SnY<sub>2</sub>C (P6<sub>3</sub>/mmc), (10-10) surface plane, 6.2 Å film by WC => work function 2.80 eV
Ta5W6Mo (Immm), neutral Ta-on-W antisite (next to 1 Mo and 7 Ta), 24-atom cell by optPBE-vdW => electronic DOS in a window of about ±0.4 eV centered on the Fermi energy 0.653 states/eV per atom
Sn<sub>2</sub>Na<sub>3</sub>F<sub>6</sub>Cl (R-3c), Pb<sub>Sn</sub> center, 1 in 4 by r2SCAN meta-GGA => calculated largest energy gap near the Fermi level 3.393 eV, calculated gap between the highest occupied and lowest unoccupied levels 3.393 eV [experiment: undoped Sn2Na3F6Cl (R-3c): optical gap 3.88 eV (UV-vis-NIR diffuse reflectance edge)]
VLi<sub>2</sub>F<sub>6</sub> (P4<sub>2</sub>/mnm), Pb<sub>Li</sub> center, 1 in 8 by HSE06 hybrid DFT (remark: doubtful: it includes the strain energy of another functional's geometry) => substitution energy E<sub>sub</sub> 2.89 eV
Co2Ag2Cu (R3m) by r2SCAN meta-GGA => mean atomic volume 13.8 Å³ per atom
Co<sub>3</sub>Ru<sub>3</sub>WTi (P4mm), v<sub>Ti</sub><sup>×</sup> center, 32-atom cell by HSE06 hybrid DFT => electronic DOS in a window of about ±0.4 eV centered on the Fermi energy 0.669 states/eV per atom
TaHfCN (P3m1), (11-20) surface plane, 4.6 Å film by GGA-PBEsol => electronic DOS in a window of about ±0.2 eV centered on the Fermi energy 0.716 states/eV per atom
LaNiCu2 (R3m) by optB86b-vdW => electronic DOS in a window of about ±0.2 eV centered on the Fermi energy 0.566 states/eV per atom, Fermi-surface average of v<sub>F</sub> 3.496 10⁵ m/s
CoRh, film, in (110) orientation,, about 9 Å thick ({100} on the underlying cubic axes), with Ni for the outermost Co by r2SCAN meta-GGA (remark: doubtful) => work function 4.75 eV
tin disulfide (I4<sub>1</sub>/amd), Ca<sub>Sn</sub> center, 1 in 8 by GGA-PBEsol => substitution energy E<sub>sub</sub> -0.42 eV
orthorhombic inverse perovskite Sr<sub>3</sub>SiO, (001) surface plane, 14.1 Å film by HSE12s => ionization potential 1.90 eV
Ag3SbF12 (P-1), neutral F vacancy (site 4 of 6), 32-atom cell by HSE06 hybrid DFT => calculated largest energy gap near the Fermi level 0.698 eV, calculated gap between the highest occupied and lowest unoccupied levels 0.499 eV, largest on-site spin moment 0.597 Bohr magnetons
AuAgLa<sub>4</sub>Si<sub>4</sub> (Cm) by PET-OMAD-S (machine-learned potential) => v<sub>t</sub> (polycrystal) 2.421 km s⁻¹, Θ<sub>D</sub> (elastic) 281.4 K
gallium selenide (P-6m2), B<sub>Se</sub> center (site 1 of 2), 1 in 16 by optB86b-vdW (remark: doubtful: it includes the strain energy of another functional's geometry) => substitution energy E<sub>sub</sub> 3.87 eV
AlRuCo<sub>3</sub>Ti<sub>3</sub> (C222<sub>1</sub>) by GGA-PBEsol => bulk elastic modulus 186 GPa
LaAu3Al3 (Pmmn), (010) surface, 10.6 Å film by GGA-PBEsol => E<sub>surf</sub> 1.44 J m⁻²
CoAs<sub>2</sub>O<sub>6</sub> (P-31m), (10-11) surface plane, 9.1 Å film by GGA-PBEsol (remark: not the ground state) => EA 5.71 eV
ε1-copper germanide, (001) surface plane, 9.0 Å film by GGA-PBEsol => electronic DOS in a window of about ±0.2 eV centered on the Fermi energy 0.321 states/eV per atom
ordered Hf<sub>0.5</sub>Ti<sub>0.5</sub>WO<sub>4</sub> (Imm2), v<sub>O</sub><sup>×</sup> center (site 1 of 4), 36-atom cell by TM => electronic DOS in a window of about ±0.4 eV centered on the Fermi energy 0.382 states/eV per atom
VAgRb<sub>2</sub>Se<sub>4</sub> (Fddd) by r2SCAN meta-GGA => cell length a 6.010 angstrom, length of lattice vector b 13.90 angstrom, unit cell dimension c 24.11 angstrom [experiment: a = 5.995, b = 13.7, c = 23.927 Å (diffraction, on the paper's own axes)]
W<sub>2</sub>VGeSi<sub>5</sub> (Fmm2), (100) surface plane, 4.5 Å film by GGA-PBEsol => E<sub>surf</sub> 2.26 J m⁻²
NbBiBa<sub>2</sub>O<sub>6</sub> (C2/c), Ca<sub>Ba</sub> center (site 2 of 2), 1 in 8 by GGA-PBEsol => substitution energy E<sub>sub</sub> 0.25 eV
KCN (Pmmn), (001) surface, 10.5 Å film by GGA-PBEsol => EA 1.76 eV
IrFe<sub>4</sub>, film, in (110) orientation,, about 9 Å thick ({310} on the underlying cubic axes) by HSE06 hybrid DFT => calculated band gap 0.00 eV